First-principles data

| crystal | symmetry | case | method | remark | result | experimental value |
|---|---|---|---|---|---|---|
| InGa₂BSb₃P | Cm | (010) in-plane biaxial strain of +1% | DFT (PBEsol) | - | total energy per atom referenced to zero strain 1.791 meV atom⁻¹; average in-plane normal stress (+ tensile, − compressive) 1.084 GPa | - |
| Cd₃AsBr₃ | Pm | - | r2SCAN+D3(BJ) | - | mh* (harmonic average over directions) 0.285 m0 | - |
| CoPt₂Sn | P4/mmm | with the lattice vectors of RhPt₂Sn | r2SCAN+rVV10 | - | density of states within about 0.2 eV of the Fermi energy 0.390 states/eV per atom; Fermi velocity averaged over the Fermi surface 4.986 10⁵ m/s; spin polarisation near the Fermi level -17.50 %; largest local magnetic moment (spin contribution) 1.941 μB | - |
| CsRbSe | P4₂/mmc | - | HSE06 hybrid DFT | - | wavenumber of the lowest-lying optical phonon at the Brillouin zone centre (negative if imaginary) 37.47 cm⁻¹ | - |
| TaRu5Si4 | P4/mmm | +1.5% biaxial strain in the (110) plane, other dimensions held | r2SCAN meta-GGA | - | average nearest-neighbour interatomic distance 2.524 Å; shortest Ru nearest-neighbour distance 2.462 Å; distance from ruthenium to the furthest atom in its first coordination sphere 2.934 Å | - |
| CdTlPSe | R3m | - | r2SCAN meta-GGA | - | enthalpy of formation -0.28 eV/atom | - |
| NiPdAu₂In₈ | I4/mmm | with the lattice vectors of NiPdAu₂Sn₈ | DFT (PBEsol) | without LO-TO splitting | maximum zone-center phonon frequency (no LO-TO splitting) 161 cm⁻¹ | - |
| ordered In₀.₅Al₀.₂₅Ga₀.₂₅Te | Cm | - | DFT (PBEsol) | - | highest Gamma-point phonon wavenumber of the calculated cell 327.9 cm⁻¹ | - |
| Al₂TeSBr₂ | P-1 | - | r2SCAN+D4 | - | mh* (harmonic average over directions) 1.212 m0 | - |
| MnCoSi2 | P4/mmm | - | DFT (PBEsol) | - | a-axis length 3.852 Å; lattice parameter c 2.797 Å; theoretical density 6.803 g/cc; average nearest-neighbour interatomic distance 2.380 Å; average distance from Mn to its 8 nearest neighbors 2.380 Å | - |
| Ti₃S₃Se₂Te | R3 | at a pressure of 1 GPa | r2SCAN+D3(BJ) | without LO-TO splitting | maximum zone-center phonon frequency (no LO-TO splitting) 367 cm⁻¹ | - |
| AuSn₂In | I-4m2 | with the lattice vectors of AuAg₂In | optB88-vdW | doubtful | Fermi velocity averaged over the Fermi surface 12.54 10⁵ m/s | - |
| ScGeSbTe₄ | R3m | +3% biaxial strain in (0001), no Poisson relaxation | TM | - | calculated energy gap 0.24 eV | - |
| TiPtS4 | P-3m1 | - | HSE06+D3(BJ) | - | enthalpy of formation -1.05 eV/atom | - |
| ordered Zn₂Si₀.₅Ge₀.₅O₄ | F-43m | - | DFT (PBEsol) | - | average volume per atom 10.0 Å3/atom | - |
| AgLiCdO₂ | C2/m | - | DFT (PBEsol) | - | average volume per atom 12.6 Å3/atom | - |
| Na₃Sr₂CaAsSb₂ | Amm2 | - | r2SCAN meta-GGA | - | average volume per atom 29.4 Å3/atom | - |
| Y2Au2In | Cmmm | - | r2SCAN+SOC | - | enthalpy of formation -0.90 eV/atom | - |
| hexagonal CsVCl₃ | - | - | mBEEF | not the ground state | largest local magnetic moment (spin contribution) 2.685 μB | ordered moment 1.97 μB (for V, extrapolated to 0 K, by neutron scattering) |
| Sc₃S₂ | R-3m | +1.2% uniaxial strain parallel to [0001] | SCAN+rVV10 | - | density of states within about 0.2 eV of the Fermi energy 0.845 states/eV per atom | - |
| ordered ScZn₀.₇₅Cd₀.₂₅Sn | Imm2 | - | r2SCAN meta-GGA | - | a-axis length 4.622 Å; lattice parameter b 13.14 Å; lattice parameter c 8.094 Å; theoretical density 6.508 g/cc; average nearest-neighbour interatomic distance 2.799 Å | - |
| TiVSeTe₃ | P3m1 | - | DFT-LDA | - | calculated energy gap 0.00 eV | - |
| SnPb4SeTe4 | C2/m | - | r2SCAN meta-GGA | - | calculated Eg^dir 0.710 eV | - |
| AsF₄ | P1 | at a pressure of 3 GPa | rVV10 | - | average volume per atom 12.4 Å3/atom | - |